When InCl (P213) is measured, a = 12.368 Å (diffraction). When alpha-InCl is calculated with GGA-PBE, the lattice parameter along the a axis is 12.590 Å.
In the lab, Bi2Te3 (R-3m) shows a = 4.387, c = 30.498 Å (rhombohedral tetradymite, hexagonal setting, powder X-ray diffraction). When rhombohedral Bi$_2$Te$_3$ is calculated with r²SCAN, the lattice parameter along the a axis is 4.419 Å and the c-axis lattice parameter is 32.664 Å.
In experiments on CdCr2S4 (Fd-3m), a = 10.21 Å (spinel). When spinel CdCr$_2$S$_4$ is calculated with vdW-DF2, the lattice parameter along the a axis is 10.569 Å.
In experiments on YAg (Pm-3m), a = 3.619 Å (300 K). We ran r²SCAN+rVV10 on B2 YAg and found that its lattice parameter along the a axis is 3.607 Å.
When BAs (F-43m) is measured, a = 4.777 Å. We ran rev-vdW-DF2 on cubic BAs (F-43m) and found that its lattice parameter along the a axis is 4.795 Å.
As measured, GaV4Se8 (F-43m) has a = 10.141 Å (cubic lacunar spinel, powder, 300 K, x-ray diffraction). We ran r²SCAN+D3 on lacunar spinel GaV4Se8 (F-43m) and found that its lattice parameter along the a axis is 10.125 Å.
In the lab, B4C (R-3m) shows a = 5.6, c = 12.1 Å. When rhombohedral B4C (R-3m) is calculated with HSE06+D3, the lattice parameter along the a axis is 5.585 Å and the c-axis lattice parameter is 11.970 Å.
In experiments on K2Ce(PO4)2 (I41/amd), a = 7.032, c = 16.68 Å (diffraction). We ran vdW-DF2 on K$_2$Ce(PO$_4$)$_2$ (I4$_1$/amd, No. 141) and found that its lattice parameter along the a axis is 6.991 Å and its c-axis lattice parameter is 18.063 Å.